Computed values

Crystal, Symmetry, Case, Theory, Remark, Result, experiment
Be₅Se₇, Cm, ISPIN = 1, r2SCAN+rVV10, -, crystal density 4.33 g/cm^3; E_coh 3.87 eV/atom, -
YScRh₂Te₂(110), I4̄2d, -, "HSE06, as a correction to r2SCAN+rVV10", about 0.3 eV more on a face of like energy, ionization energy of the lowest-energy surface (HSE06) 3.50 eV; electron affinity χ calculated with HSE06 2.48 eV, -
Cs₂TiO₃, Cmcm, -, r²SCAN, -, modulus of elasticity in shear 23 GPa; Young's modulus of elasticity 61 GPa, -
Hf₂Zr₄Ru₅Pd₂Ag₂(001), I4/mmm, slab: large, the study of adsorption in BEEF-vdW (on RPBE's structures), -, σ_BEEF-vdW(ΔE_ads(H)) 0.11 eV; standard deviation σ_BEEF of the binding energy of adsorbed OH 0.25 eV; BEEF-vdW ensemble spread of the difference between the H* and OH* binding energies 0.27 eV, -
BeSi₂C₂, P3m1, -, HSE06, -, calculated bandgap 0.22 eV, -
RbGaPo₂, C2/c, -, r²SCAN, -, ΔE_f -0.65 eV/atom, -
TiGe₂₃N₃₂(001), C2/m, -, r²SCAN, -, surface energy 1.83 J/m², -
Al₂Rh₄O₉(011̄1), P3̄c1, -, r²SCAN, may be polar, surface energy 2.01 J/m², -
ThPt₃Be₂, P6/mmm, -, PBEsol, -, net magnetic moment μ 0.00 μB per atom, -
VNiPt2, Pmmn, -, r²SCAN, -, modulus of elasticity in shear 95 GPa; Young's modulus of elasticity 255 GPa, -
TbPt₃H, R3m, -, r²SCAN, -, average volume per atom 14.6 A^3/atom, -
Sc₆GeS₃(103̄), P2₁/m, -, r2SCAN+rVV10, -, surface energy 1.29 J/m², -
Ba₃BiO₅, Cm, -, r2SCAN+rVV10, -, average volume per atom 18.7 A^3/atom, -
Al₂Te₂S, Imm2, -, r2SCAN+rVV10, -, crystal density 3.93 g/cm^3; E_compound − E_competing phases 45 meV per atom; E_coh 3.83 eV/atom, -
Ca₃La₂Co₆, R3̄m, -, r2SCAN+rVV10, -, modulus of elasticity in shear 21 GPa; Young's modulus of elasticity 56 GPa, -
Ca23ThHfW7O48, P-1, -, r2SCANh, -, crystal density 5.41 g/cm^3; E_compound − E_competing phases 49 meV per atom, -
cubic SnTe, -, -, r²SCAN, -, net magnetic moment μ 0.00 μB per atom, -
trigonal Tl₂MoO₄, -, -, r²SCAN, -, average volume per atom 19.8 A^3/atom, "volume 19.68 Å³/atom (350 K, diffraction)"
BaCu₄Se₂S, Cmcm, -, HSE06, -, calculated E_g^dir 1.13 eV; calculated band gap with SOC 0.81 eV, -
orthorhombic Cd₂SnO₄, -, -, r²SCAN, -, net magnetic moment μ 0.00 μB per atom, -
HfTiO4, Pmma, "element: O, temperature: 1200, vacancies: 1", "PET-MAD corrected by r2SCAN+U, by classical dynamics", "an upper limit, from simulated cells that differ widely", "base-10 logarithm of the oxygen tracer diffusivity D* (or its upper bound) at 1200 K and 1% vacancies on the O sublattice, by MD using a DFT-corrected machine-learning potential -6.68 cm²/s; log₁₀ O-ion conductivity (or upper bound) at 1200 K with 1% O vacancies from MD with a DFT-corrected potential -0.30 S/cm", -
YScNi₂(001), Amm2, ISPIN = 1, r²SCAN, -, surface energy 1.07 J/m², -
Cu₂ZnSnTeSe₃, Cm, -, HSEsol, -, calculated E_g^dir 0.57 eV; crystal density 5.88 g/cm^3; E_compound − E_competing phases 18 meV per atom, -
Y₅W₄Mo₂O₂₆, P1̄, -, r2SCAN+U, -, ΔE_f -2.74 eV/atom, -